DFT results

MnHf2TaN5 (Cm) by DFT (r2SCAN) -> calculated minimum vertical gap between the valence and conduction bands 0.68 eV
La2CuO4 (Cmce) by r2SCAN+U -> calculated minimum vertical gap between the valence and conduction bands 1.81 eV
rhombohedral AgBiSe2 by hybrid DFT (HSE06) -> calculated minimum vertical gap between the valence and conduction bands 1.37 eV, bandgap calculated with spin–orbit coupling (SOC) 0.36 eV [lab value: AgBiSe2 (P-3m1): band gap = 0.6 eV (at an unstated temperature)]
RuNF2 (C2/c) by r2SCAN+rVV10 -> calculated minimum vertical gap between the valence and conduction bands 1.13 eV